DFT results

| formula | symmetry | system | expt. | method | remark | ΔE$_f$ [eV atom⁻¹] |
|---|---|---|---|---|---|---|
| Mg$_4$SnSiO$_8$ | F$\bar{4}$3m | - | - | MACE-MPA-0 (machine-learned potential) | - | -2.62 |
| Ga$_3$P$_2$N | Cc | - | - | PBE+D3(BJ) | doubtful: it includes the strain energy of another functional's geometry | -0.35 |
| delafossite CuInO2 | R-3m | - | - | SevenNet-l3i5 (machine-learned potential) | - | -1.15 |
| MgSn2O3 | Cmc21 | - | - | PBE+D3(BJ) | - | -1.67 |
| Al2GaP2As | Imm2 | - | - | MACE-MPA-0 (machine-learned potential) | - | -0.52 |
| ottemannite Sn$_2$S$_3$ | - | - | formation enthalpy = -254 kJ/mol (at 298 K, by Knudsen effusion) | DFT-PBEsol | - | -0.47 |
| Ta$_3$Ge$_2$Si$_4$ | C222 | - | - | DFT-PBE | - | -0.37 |
| GeBiSbTe4 | R3m | sheet, 1 layer | - | PET-OMat-S (machine-learned potential) | doubtful: it includes the strain energy of another functional's geometry | -0.13 |